Sc5In3 (P4/mmm); MACE-MPA-0 (machine-learned potential); volume 23.5 Å³/atom
chromium titanium aluminum carbide (P6₃/mmc), ε_[0001] = -1%, uniaxial; PBEsol; volume 10.6 Å³/atom
C₂H₁₂Ga₂N₂ (P2₁/c), external pressure of 1 GPa; rVV10; volume 8.8 Å³/atom
CaF2 (Fm-3m), -3% biaxial strain in the (110) plane; LDA; volume 12.4 Å³/atom; vs lab value: unstrained CaF2 (Fm-3m): volume = 13.59 Å³/atom (diffraction)
CaY₂Au₂AgIn₃ (Cm); PET-MAD-S 1.6 (machine-learned potential); volume 23.1 Å³/atom
MnPt4Zn3 (Pmmm); MACE-MPA-0 (machine-learned potential); volume 14.7 Å³/atom
Cu2SnS2Se (Cmc21); PET-OMAD-S+D3(BJ) (machine-learned potential); volume 19.8 Å³/atom
Cu₅Ge (R32); MACE-MPA-0 (machine-learned potential); volume 12.5 Å³/atom